Computed values

rhombohedral CsO3Cl in R3m by PBE0@PBE => calculated smallest direct gap 7.856 eV
hexagonal ZnCaO2 in P-6m2 by revPBE => mean electron mass 0.20 m_e
trigonal ordered In0.5Sc0.5N in P3m1 by DFT-LDA (remark: without LO-TO splitting) => top optical phonon 573 cm-1
RbIF2 in R-3m, on the lattice of CsIF2 by DFT (PBEsol) => calculated smallest direct gap 2.715 eV
monoclinic AlGaIn4P6 in Cm by DFT (r2SCAN) (remark: doubtful: it includes the strain energy of another functional's geometry) => energy of formation -0.45 eV/atom
tetragonal ordered In0.2Ga0.8P in I-4 by GFN1-xTB (tight binding) => shear modulus (Hill average) 36.93 GPa, Young's modulus (Hill average) 94.60 GPa, elastic constant C11 113.4 GPa, elastic constant C12 46.51 GPa, elastic constant C13 55.39 GPa, elastic constant C33 106.3 GPa
hexagonal Pd2La in P6/mmm, ε_biax = +2% in the (0001) plane by DFT (PBE) => volume 23.2 Å³/atom
SnSb2Te4, 2D sheet, in-plane εxx = εyy = +1.6% by PBE+SOC => ionization energy 4.99 eV
monoclinic ordered AlP0.5As0.5 in Pm by PET-OMat-S+D3(BJ) (machine-learned potential) => bulk modulus 81 GPa
orthorhombic Hf3SiO8 in Immm, ε_biax = -2.25% in the (100) plane by DFT (r2SCAN) => longest distance from Si to its first shell of neighbours 1.865 Å, strain normal to the (100) plane 1.419 %
perovskite-type NbRbO3 in Amm2 by AM05 => calculated band gap 2.16 eV
trigonal ordered Ga0.75Al0.25N in P3m1, under an applied pressure of 10 GPa by PET-MAD-S 1.6 (machine-learned potential) => volume 10.6 Å³/atom
tetragonal Ru2Ca3O7 in I4/mmm by MACE-MPA-0 (machine-learned potential) (remark: without LO-TO splitting) => top optical phonon 677 cm-1
As2SeS2, sheet, -1% biaxial strain in its plane by DFT (PBE) => mean electron mass 1.14 m_e
TaSi3C4 in P3m1 by PET-OMat-S (machine-learned potential) => energy of formation -0.07 eV/atom
monoclinic ordered Ga1.5Al0.5O3 in Cm, ε_biax = -0.5% in the (010) plane by DFT (PBEsol) (remark: doubtful) => hole mass (harmonic mean over directions) 3.193 m_e
orthorhombic SnZr2HfO8 in Pmm2 by MACE-MPA-0 (machine-learned potential) => lowest optical phonon at the zone centre (negative if imaginary) -87.41 cm⁻¹
NaCl-type LaSb by DFT (r2SCAN) => lattice constant a 6.561 Å, density 6.131 g/cm³, mean distance to the nearest neighbour 3.280 Å, shortest distance from La to its first shell of neighbours 3.280 Å, longest distance from La to its first shell of neighbours 3.280 Å; vs observed: a = 6.49 Å (powder, X-ray diffraction)
tetragonal Ni3Co3FeMn in P4mm by MEAM (force field) => lowest optical phonon at the zone centre (negative if imaginary) 140.6 cm⁻¹
α-quartz SiO2 in P3221, +1.5% biaxial strain in the (11-20) plane, other dimensions held by HSE03 => calculated band gap 7.34 eV; vs observed: unstrained SiO2 (quartz, P3121): band gap = 9.0 eV (approximate)
In2ScAlN4 in Cm by PET-OMat-S (machine-learned potential) => energy of formation -0.71 eV/atom
tetragonal GeO2 in I41/amd, using the TiO2 cell parameters by DFT (PBEsol) => mean distance to the nearest neighbour 1.922 Å, mean distance from the Ge site to its 6 nearest neighbours 1.937 Å
NbMoCo4 in F-43m, -1.2% biaxial strain in the (001) plane by DFT (PBEsol) => density 10.01 g/cm³, mean distance to the nearest neighbour 2.429 Å, shortest distance from Nb to its first shell of neighbours 2.703 Å, longest distance from Nb to its first shell of neighbours 2.839 Å, strain normal to the (001) plane 1.243 %
Ge4S2SeTe in Pm by DFT-LDA => energy of formation -0.23 eV/atom
hexagonal ordered W0.25Mo0.75N in P-6m2, under uniaxial strain of -1.5% in the [0001] direction by DFT-LDA => density of states within about 0.2 eV of the Fermi level 0.355 states/eV per atom, energy relative to the unstrained cell 5.109 meV/atom, uniaxial stress, positive in tension -11.08 GPa
monoclinic AgW4Ta3 in Pm, under uniaxial strain of +1% in the [010] direction by EAM (force field) => energy relative to the unstrained cell 1.485 meV/atom, uniaxial stress, positive in tension 2.787 GPa
trigonal GePb2C2Sn in P3m1 by DFT (PBE) => energy of formation 1.03 eV/atom
monoclinic ordered Sc0.5Al0.5N in C2/m by DFT (PBEsol) => volume 9.8 Å³/atom
GaSc4InN6 in C2/m by DFT (PBEsol) => hole mass (harmonic mean over directions) 0.535 m_e
orthorhombic In2Sc5N7 in Immm, Immm-type order, 43% pairs of dissimilar atoms by DFT (PBEsol) => density 5.645 g/cm³, mean distance to the nearest neighbour 2.235 Å, lattice constant a 3.205 Å, lattice constant b 4.538 Å, lattice constant c 22.35 Å
ScSn2BiO6 in Imm2, at 2 GPa by DFT (PBE) => hole mass (harmonic mean over directions) 0.862 m_e
hexagonal ordered W0.5Mo0.5Te2 in P-6m2, +3% biaxial (0001) strain at constant perpendicular cell length by WC => calculated band gap 0.53 eV